Computed values

## WMoSi2C4 [P3m1, no. 156]
DFT (r2SCAN) results
lattice parameter a: 3.101 angstrom
unit-cell edge length c: 11.04 angstrom
theoretical density: 6.939 g/cm³
nearest-neighbor distance averaged over all atoms: 1.922 angstrom

## Hf2SnPtS8 [P3m1, no. 156]
r2SCAN+rVV10 results
lattice parameter a: 3.613 angstrom
unit-cell edge length c: 22.95 angstrom
theoretical density: 5.935 g/cm³
nearest-neighbor distance averaged over all atoms: 2.510 angstrom

## Sc4HfTiIr6 [C2/m, no. 12], -1% biaxial strain in the (100) plane
DFT (r2SCAN) results
lattice parameter a: 8.886 angstrom
length of lattice vector b: 6.745 angstrom
unit-cell edge length c: 6.869 angstrom
theoretical density: 13.25 g/cm³
nearest-neighbor distance averaged over all atoms: 2.723 angstrom
minimum first-shell distance around Sc: 2.751 angstrom

## YAu5 [F-43m, no. 216]
DFT-PBEsol results
lattice parameter a: 7.685 angstrom
theoretical density: 15.71 g/cm³
nearest-neighbor distance averaged over all atoms: 2.869 angstrom

## C15 LaCo2
DFT (r2SCAN) results
lattice parameter a: 7.333 angstrom
theoretical density: 8.649 g/cm³
nearest-neighbor distance averaged over all atoms: 2.742 angstrom
lab value: a = 7.449 Å

## CaTlSbBr2Cl4 [C2, no. 5]
DFT (r2SCAN) results
lattice parameter a: 7.210 angstrom
length of lattice vector b: 12.27 angstrom
unit-cell edge length c: 6.951 angstrom
theoretical density: 3.610 g/cm³
nearest-neighbor distance averaged over all atoms: 2.769 angstrom
β (conventional cell): 92.06 degrees

## LaTaN2S [P4mm, no. 99]
DFT (r2SCAN) results
lattice parameter a: 3.938 angstrom
unit-cell edge length c: 5.806 angstrom
theoretical density: 7.005 g/cm³
nearest-neighbor distance averaged over all atoms: 2.190 angstrom

## Sr2SnO2S2 [C2/m, no. 12]
DFT (r2SCAN) results
lattice parameter a: 12.14 angstrom
length of lattice vector b: 3.830 angstrom
unit-cell edge length c: 7.024 angstrom
theoretical density: 4.638 g/cm³
nearest-neighbor distance averaged over all atoms: 2.298 angstrom
β (conventional cell): 121.2 degrees

## monoclinic Cu2GeS3 [Cc, no. 9], -1.5% biaxial strain in the (001) plane
DFT (r2SCAN) results
lattice parameter a: 6.326 angstrom
length of lattice vector b: 11.04 angstrom
unit-cell edge length c: 6.494 angstrom
theoretical density: 4.571 g/cm³
nearest-neighbor distance averaged over all atoms: 2.233 angstrom
minimum first-shell distance around Ge: 2.199 angstrom
lab value: Cu2GeS3 (Cc): a = 5.3 Å (on the paper's own axes); unstrained Cu2GeS3 (Cc): density = 4.36 g/cm³

## Zn3S2Te [P63mc, no. 186]
DFT (r2SCAN) results
lattice parameter a: 3.984 angstrom
unit-cell edge length c: 19.57 angstrom
theoretical density: 4.789 g/cm³
nearest-neighbor distance averaged over all atoms: 2.377 angstrom

## PbBrI [P21/m], +1% biaxial strain in the (100) plane
r2SCAN+rVV10 results
lattice parameter a: 7.302 angstrom
length of lattice vector b: 4.528 angstrom
unit-cell edge length c: 7.830 angstrom
theoretical density: 5.749 g/cm³
nearest-neighbor distance averaged over all atoms: 3.113 angstrom
minimum first-shell distance around Pb: 3.057 angstrom

## In2GaAl2P5 [I-4m2, no. 119]
DFT (r2SCAN) results
lattice parameter a: 3.983 angstrom
unit-cell edge length c: 28.29 angstrom
theoretical density: 3.760 g/cm³
nearest-neighbor distance averaged over all atoms: 2.414 angstrom

## CsBrF6 [R-3m, no. 166], +0.75% biaxial strain in the (11-20) plane
hybrid DFT (HSE06) results
lattice parameter a: 5.929 angstrom
unit-cell edge length c: 16.27 angstrom
theoretical density: 3.308 g/cm³
nearest-neighbor distance averaged over all atoms: 2.048 angstrom
minimum first-shell distance around Cs: 3.354 angstrom
longest Cs bond length in the first coordination shell: 3.397 angstrom

## TaRuCo [P63/mmc, no. 194], -3% uniaxial strain along [0001]
DFT (r2SCAN) results
lattice parameter a: 4.256 angstrom
unit-cell edge length c: 5.125 angstrom
theoretical density: 14.08 g/cm³
nearest-neighbor distance averaged over all atoms: 2.492 angstrom
minimum first-shell distance around Co: 2.457 angstrom
longest Co bond length in the first coordination shell: 2.771 angstrom

## MgHg2Cd2S5 [Imm2, no. 44]
hybrid DFT (HSE06) results
lattice parameter a: 4.147 angstrom
length of lattice vector b: 4.149 angstrom
unit-cell edge length c: 29.16 angstrom
theoretical density: 5.367 g/cm³
nearest-neighbor distance averaged over all atoms: 2.525 angstrom

## ZrPd2In [P63/mmc, no. 194]
DFT (r2SCAN) results
lattice parameter a: 4.497 angstrom
unit-cell edge length c: 8.486 angstrom
theoretical density: 9.363 g/cm³
nearest-neighbor distance averaged over all atoms: 2.745 angstrom